{"compound": "Ni5 Pt4(100) surface", "space_group": "I4/mmm, No. 139", "system": "15.6 Å thin film", "method": "HSEsol", "remark": "doubtful: the cells may be in different spin or electronic states, so their differences needn't come from the stated change", "workfunction [eV]": 4.7}
{"compound": "NaCl-type gallium monotelluride(001) surface", "system": "14.5 Å thin film", "method": "HSE06", "calculated bandgap energy [eV]": 0.0, "observed": "bulk GaTe (monoclinic layered, C2/m): band gap 1.66 eV (photoluminescence)"}
{"compound": "Cr1 F6 Sr1(11-20) surface", "space_group": "R-3m, No. 166", "system": "3.6 Å thin film", "method": "PBEsol", "electron affinity [eV]": 6.7}
{"compound": "In2 Mn2 Nb1 Ta3", "space_group": "I4/mmm, No. 139", "method": "r2SCAN", "average volume per atom [Å³/atom]": 17}
{"compound": "potassium monouranate", "space_group": "I4/mmm, No. 139", "system": "Np_{U} defect, 1 of 5 replaced", "method": "HSE06", "calculated ε(lowest unoccupied) − ε(highest occupied) [eV]": 3.752, "net spin magnetisation per cell [Bohr magnetons]": 1, "maximum site-projected spin moment [Bohr magnetons]": 1.209}
{"compound": "Zr5Ti3N4", "space_group": "Pmm2", "system": "neutral O interstitial, 36-atom cell", "method": "r2SCAN", "electronic density of states near the Fermi level (within about 0.4 eV) [states/eV per atom]": 0.472}
{"compound": "Hf1 Ni2 Rh1", "space_group": "P4/mmm, No. 123", "system": "Ir_{Rh} defect, 1 of 8 replaced", "method": "PBEsol", "electronic density of states near the Fermi level (within about 0.4 eV) [states/eV per atom]": 0.858, "net spin magnetisation per cell [Bohr magnetons]": 0.001, "maximum site-projected spin moment [Bohr magnetons]": 0.000}
{"compound": "N6 Nb5 Zr1", "space_group": "P-6m2, No. 187", "system": "neutral V_{Zr} defect, 48-atom supercell", "method": "HSEsol", "electronic density of states near the Fermi level (within about 0.4 eV) [states/eV per atom]": 0.186}